Calculated properties

AlBNP (P-6m2), at 2 GPa by PBE+D3(BJ) => volume 14.0 Å³/atom
Cu2MnGaSe4 (I-4), +1% uniaxial strain along [001] by DFT-LDA => magnetic moment 0.50 μB/atom
Zr2TaC3 (I4/mmm) by GGA-PBE => density of states within about 0.2 eV of the Fermi level 0.242 states/eV per atom, Drude plasma energy (mean over directions) 5.279 eV, Drude plasma energy (in the basal plane) 5.236 eV, Drude plasma energy (along c) 5.366 eV, resistivity times mean free path, ρλ (mean over directions) 13.22 10⁻¹⁶ Ω m², resistivity times mean free path, ρλ (in the basal plane) 13.44 10⁻¹⁶ Ω m²
Al1 Cu2 Ga1 O4 (Imm2, #44), -0.5% biaxial strain in the (001) plane by DFT-LDA => electron effective mass 0.55 m_e
cubic BaF₂ by GGA-PBE => electron effective mass 0.49 m_e
Co3 Fe2 Ni3 (P4̄m2, #115) by GGA-PBE => volume 11.1 Å³/atom
Au4 Br1 Cl3 (P4/mmm, #123) by GGA-PBEsol (remark: doubtful) => density of states within about 0.2 eV of the Fermi level 0.230 states/eV per atom
Hf2Zr2C3N (R3m) by PET-MAD-S 1.6 (machine-learned potential) => volume 12.6 Å³/atom
Cr1 Fe1 O4, two-dimensional (2D) nanosheet by GGA-PBEsol => work function 7.04 eV
S3 W1 (Pm3̄m, #221) by WC => density of states within about 0.2 eV of the Fermi level 0.645 states/eV per atom, mean Fermi velocity 5.260 10⁵ m/s
Sn1 Te1 (P6₃/mmc, #194) by rev-vdW-DF2 => formation energy -0.25 eV/atom [measured: Sn1 Te1 (NaCl structure (B1), Fm-3m): formation enthalpy -61.2 kJ/mol (298 K)]
Au3 C1 Cr3 (Fd3̄m, #227) by GGA-PBE => largest spin moment on one atom 2.550 μB
Sn3Ge4C (P3m1), -0.75% biaxial strain in the (10-10) plane by GGA-PBE => volume 24.6 Å³/atom
Ag1 Cs2 F6 Rb1 (Fm3̄m, #225) by r²SCAN => density 4.599 g/cm³, mean distance to the nearest neighbour 2.386 Å, lattice constant a 9.389 Å, mean distance from the Rb site to its 6 nearest neighbours 2.610 Å
GaPO4 (I-4) by DFT-LDA => calculated band gap 4.72 eV [measured: GaPO4 (P3121): band gap 7.1 eV]
zinc-blende InP by GGA-PBE => lattice constant a 5.959 Å, density 4.577 g/cm³, mean distance to the nearest neighbour 2.580 Å, shortest distance from In to its first shell of neighbours 2.580 Å, longest distance from In to its first shell of neighbours 2.580 Å [measured: a = 5.87 Å (cubic, single crystal), density 4.81 g/cm³ (cubic, 300 K)]
Sr2ScTaO6 (Amm2) by MACE-MPA-0 (machine-learned potential) => lowest optical phonon at the zone centre (negative if imaginary) 53.53 cm⁻¹
Co6 Mo1 W1 (P6̄m2, #187), -2% uniaxial strain along [11-20] by GGA-PBE => volume 11.4 Å³/atom
SnSi5C6 (C2) by r²SCAN => calculated band gap 1.74 eV
Cl6 Cs1 Rb1 Ti1 (F4̄3m, #216) by GGA-PBEsol => volume 28.1 Å³/atom
Mo2 Si6 W1 (C222, #21), -2.4% uniaxial strain along [001], other dimensions held by GGA-PBEsol => energy relative to the unstrained cell 11.74 meV/atom, uniaxial stress, positive in tension -11.93 GPa
S1 Se2 Te1 Zn4 (P3m1, #156), +0.8% biaxial strain in the (0001) plane by GW (G0W0 from PBE) => calculated band gap 1.23 eV
WS2 (P63/mmc), +2% uniaxial strain along [11-20] by PBE+D3(BJ) => volume 17.7 Å³/atom [measured: unstrained WS2 (P63/mmc): volume 17.68 Å³/atom (diffraction)]
In1 O9 P3 (Cc, #9), -0.5% biaxial strain in the (001) plane by GGA-PBEsol => calculated smallest direct gap 4.712 eV
O4 Pb2 Si1 (I4/mmm, #139) by SevenNet-l3i5 (machine-learned potential) (remark: without LO-TO splitting) => highest zone-center phonon 642 cm-1
Ge3 Mo2 Si5 Ti2 (Amm2, #38) by GGA-PBEsol => formation energy -0.44 eV/atom
Bi2 Ca1 Mg2 (P3̄m1, #164), +0.5% biaxial strain in the (0001) plane by PBE+D3(BJ) (remark: without LO-TO splitting) => highest zone-center phonon 240 cm-1
Re2 S2 Se1 Te1 (P3m1, #156) by PET-OMAD-S (machine-learned potential) (remark: doubtful: it includes the strain energy of another functional's geometry) => formation energy -0.13 eV/atom
Hg1 O3 Zn2 (R3, #146) by GGA-PBEsol => lattice constant a 5.779 Å, lattice constant c 16.74 Å, density 7.803 g/cm³, mean distance to the nearest neighbour 2.008 Å, shortest distance from Hg to its first shell of neighbours 2.177 Å, longest distance from Hg to its first shell of neighbours 2.286 Å
rhombohedral LaAlO₃ (R3̄c, #167), +2% biaxial strain in the (11-20) plane by CHGNet 0.3.0+D3(BJ) (machine-learned potential) => volume 11.1 Å³/atom [measured: unstrained LaAlO3 (R-3c): volume 10.85 Å³/atom (diffraction)]
Au1 Ni1 Sn2 (P3m1, #156) by GGA-PBEsol => density of states within about 0.4 eV of the Fermi level 0.406 states/eV per atom
As2 In4 N1 Sb1 (Pm, #6) by GGA-PBE => calculated band gap 0.00 eV